| Formula | Space group | Functional | Result | measured |
|---|---|---|---|---|
| Li<sub>2</sub>IBr | R-3m | r2SCAN | high-frequency dielectric constant ε<sub>∞</sub> 3.57 | - |
| CuInSnS4 | Imma | HSE06 | theoretical electronic band gap 1.45 eV | CuInSnS4 (alloy, Fd-3m): band gap 1.58 eV (80 K, photoluminescence) |